Computed values

compound & space group & case & method & remark & result & measured \\
\hline
ordered Zr₀.₅Ti₀.₅Cu & Cm & - & PBEsol & - & length of lattice vector a 6.194 Å; lattice parameter b 8.184 Å; lattice parameter c 4.958 Å; lattice angle β of the conventional cell 99.58 degrees & - \\
ordered CdSe₀.₅S₀.₅ & P-4m2 & - & PBEsol & - & volume per atom 26.5 A^3/atom & - \\
CaAg & Cmcm & - & LDA & doubtful: it includes the strain energy of another functional's geometry & formation energy per atom -0.34 eV per atom & formation enthalpy = -56 kJ/mol (by solution calorimetry) \\
CaMg₂Sb₂(10-11) slab & P-3m1 & 10.6 Å thin film & rSCAN & - & E_vac − E_CBM 3.94 eV & - \\
Ti₇CrCN₃ & C2 & - & PBEsol & - & crystal density 5.030 g cm⁻³; average nearest-neighbour interatomic distance 2.000 Å; length of lattice vector a 5.789 Å; lattice parameter b 8.680 Å; lattice parameter c 5.799 Å; lattice angle β of the conventional cell 91.95 degrees & - \\
BaZrO₃ (barium zirconate) & I4/mcm & N incorporated on the O sublattice (N_O) (site 1 of 2), 1 in every 18 substituted & PBEsol & - & total spin magnetic moment of the cell 1.001 μB; maximum local spin moment 0.491 μB & - \\
YInAl₂O₆ & Imm2 & - & PBE & - & mixing enthalpy with respect to Imma YAlO₃ and Imma InAlO₃ 11.18 meV/atom & - \\
ε-iron monosilicide & - & Mn incorporated on the Fe sublattice (Mn_Fe), Mn doping level: 6.25% & PBEsol & - & calculated highest occupied to lowest unoccupied eigenvalue gap 0.000 eV & - \\